Computed values

| formula | symmetry | system | experiment | functional | remark | result |
|---|---|---|---|---|---|---|
| CoTeBr | Pmmn | neutral Te-on-Co antisite, 24-atom cell, from the pure elements | - | rVV10 | - | ΔE_f 1.25 eV |
| Cu3Ge(311) | Pm-3m, cubic | 4.4 Å film | - | PET-MAD-S 1.6 (machine-learned potential) | - | surface energy σ 1.18 J/m² |
| HfK2H6 | P-62m, hexagonal | - | - | LDA | - | hole conductivity effective mass (directional harmonic mean) 2.598 mₑ |
| SnMnMg | P4/nmm, tetragonal | magnesium-site zinc (ZnMg), 1 in 8 | - | HSEsol | - | DOS near E_F (about ±0.4 eV) 0.277 states/eV per atom; spin polarisation of the electronic states near the Fermi level -17.75 %; total magnetic moment per cell 33.2 μB; max. atomic spin moment m_s 4.326 μB |
| MgPtCu4 | F-43m | - | - | TM | - | DOS near E_F (about ±0.4 eV) 0.360 states/eV per atom |
| SrPtAl2 | R-3m | (10-10) surface, 9.9 Å film | - | r2SCAN | - | work function 3.07 eV |
| ordered In0.5Ga0.25Al0.25As | I-42m, tetragonal | gallium-site lead (PbGa), 1 in 5 | - | HSE06 | doubtful | total magnetic moment per cell 1 μB |
| ordered Sn0.5Ge0.5Te | C2, monoclinic | tin-site bismuth (BiSn) (site 2 of 3), 1 in 9 | - | HSE06 | doubtful: it includes the strain energy of another functional's geometry | substitution energy E_sub 0.83 eV |
| Zr2NiP2 | P63/mmc | (11-20) surface, 3.7 Å film | - | r2SCAN+rVV10 | - | work function 4.10 eV |
| AgAuZrHf | P4mm, tetragonal | - | - | SCAN+rVV10 | - | DOS near E_F (about ±0.2 eV) 0.501 states/eV per atom; mean Fermi speed 4.740 10⁵ m/s |
| RhMg2 | I4/mcm, tetragonal | magnesium-site silver (AgMg), 1 in 16 | - | PBEsol | - | DOS near E_F (about ±0.4 eV) 0.490 states/eV per atom |
| Ag5Pd6Mg | Cmmm, orthorhombic | - | - | r2SCAN | - | DOS near E_F (about ±0.4 eV) 0.405 states/eV per atom |
| Mg3Pt12Ag | P4/mmm | neutral Pt vacancy (site 3 of 5), 32-atom cell | - | r2SCAN-L | - | DOS near E_F (about ±0.4 eV) 0.769 states/eV per atom |
| monoclinic ZrO2 | - | - | volume = 11.70 Å³/atom (diffraction) | HSE06 | - | volume per atom 11.7 Å3/atom |
| BiSb3Se6 | P21/m | (100) surface, 11.4 Å film | - | HISS+SOC | - | calculated bandgap 1.20 eV |
| delafossite InAgO2 | - | indium-site tantalum (TaIn), 1 in 7 | undoped InAgO2 (α, delafossite, R-3m): band gap = 1.9 eV | HSE06 | - | calculated max. energy gap near E_F 1.388 eV; calculated gap between the highest occupied and lowest unoccupied levels 0.000 eV |